First-principles data

Q: What does DFT (PBEsol) give for rhombohedral ScKSe$_{2}$(11$\bar{2}$0) surface in R$\bar{3}$m (t$_{film}$ = 9.9 Å)?
A: The theoretical E$_{g}$^dir is 1.294 eV.

Task: estimate the hybrid DFT (HSE06) result for trigonal AlGaPAs(11$\bar{2}$0) surface in P3m1 (t$_{film}$ = 3.9 Å).
Answer: theoretical E$_{g}$^dir 2.848 eV

Task: estimate the hybrid DFT (HSE06) result for rhombohedral Al$_{2}$Ga$_{2}$BAs$_{5}$(11$\bar{2}$0) surface in R3m (t$_{film}$ = 7.8 Å).
Answer: theoretical E$_{g}$^dir 1.769 eV

Q: What does r2SCAN+D3(BJ) give for the (100) surface of Hg3Zn2Te5 in Imm2 (8.9 Å film)?
A: The theoretical E$_{g}$^dir is 1.308 eV.

Task: estimate the vdW-DF-C09 result for a sheet of Ga2SeS in R3m (2 layers).
Answer: theoretical E$_{g}$^dir 1.901 eV

Task: estimate the HSEsol result for the (11-20) surface of CaTlSbCl6 in P312 (3.5 Å film).
Answer: theoretical E$_{g}$^dir 3.256 eV

Q: What does HLE17 give for orthorhombic Ag$_{2}$BaGeS$_{4}$ in I222?
A: The theoretical E$_{g}$^dir is 1.927 eV.

Q: What does HSEsol give for the (001) surface of CdAs2 in P21/c (4.1 Å film)?
A: The theoretical E$_{g}$^dir is 1.244 eV.

Task: estimate the HISS result for orthorhombic Ag$_{2}$S(100) surface in P2$_{1}$2$_{1}$2$_{1}$ (t$_{film}$ = 8.8 Å).
Answer: theoretical E$_{g}$^dir 2.784 eV
Measurements on bulk Ag2S (P21/c) find a band gap of 1.1 eV (approximate value).

Q: What does HSEsol give for monoclinic BiAlCa$_{2}$O$_{6}$(010) surface in P2$_{1}$/c (t$_{film}$ = 11.1 Å)?
A: The theoretical E$_{g}$^dir is 2.005 eV.

Q: What does LDA (VWN) give for the (110) surface of antifluorite Li2S in Fm-3m (22.1 Å film)?
A: The theoretical E$_{g}$^dir is 3.278 eV.

Task: estimate the r2SCAN+rVV10 result for orthorhombic AgRbO$_{2}$ in Cmcm (remark: doubtful: it relaxed to a cell whose proportions differ from the given one's by over 8%).
Answer: theoretical E$_{g}$^dir 1.821 eV

Q: What does hybrid DFT (HSE06) give for cubic TiSe$_{2}$(001) surface in Fd$\bar{3}$m (t$_{film}$ = 5.0 Å)?
A: The theoretical E$_{g}$^dir is 1.533 eV.
Experiment gives TiSe2 (P-3c1) a band gap of 0.09 eV (film, 3 layers, 10 K, ARPES).

Task: estimate the r2SCAN+D4 result for the (100) surface of ferruccite (NaBF$_{4}$) in Cmcm (t$_{film}$ = 3.4 Å).
Answer: theoretical E$_{g}$^dir 8.736 eV

Q: What does hybrid DFT (HSE06) give for tetragonal V$_{2}$HfCaO$_{8}$ in I$\bar{4}$m2?
A: The theoretical E$_{g}$^dir is 4.147 eV.

Task: estimate the DFT (PBEsol) result for orthorhombic GaIn$_{3}$ScN$_{5}$ in Imm2.
Answer: theoretical E$_{g}$^dir 0.453 eV

Task: estimate the hybrid DFT (HSE06) result for the (010) surface of CdHgS2 in Pmc21 (7.2 Å film).
Answer: theoretical E$_{g}$^dir 1.923 eV

Q: What does r2SCAN+D3(BJ) give for the (100) surface of Li3NbO4 in I4/mmm (4.1 Å film)?
A: The theoretical E$_{g}$^dir is 4.144 eV.

Task: estimate the DFT (PBEsol) result for tetragonal K$_{3}$OBr in P4/mbm.
Answer: theoretical E$_{g}$^dir 0.962 eV

Q: What does rev-vdW-DF2 give for monoclinic RhAsP in P2$_{1}$?
A: The theoretical E$_{g}$^dir is 0.591 eV.

Task: estimate the r2SCAN+D4 result for hexagonal Ga$_{2}$CuAuO$_{4}$(11$\bar{2}$0) surface in P$\bar{6}$m2 (t$_{film}$ = 7.5 Å).
Answer: theoretical E$_{g}$^dir 0.555 eV

Q: What does DFT-LDA give for monoclinic Sr$_{5}$N$_{2}$S$_{2}$ in C2/m?
A: The theoretical E$_{g}$^dir is 0.857 eV.

Q: What does hybrid DFT (HSE06) give for orthorhombic SnPb$_{2}$S$_{3}$(010) surface in Pmmn (t$_{film}$ = 12.4 Å)?
A: The theoretical E$_{g}$^dir is 1.202 eV.

Q: What does hybrid DFT (HSE06) give for trigonal ZrAl$_{2}$PbO$_{6}$(11$\bar{2}$0) surface in P$\bar{3}$m1 (t$_{film}$ = 3.4 Å)?
A: The theoretical E$_{g}$^dir is 3.749 eV.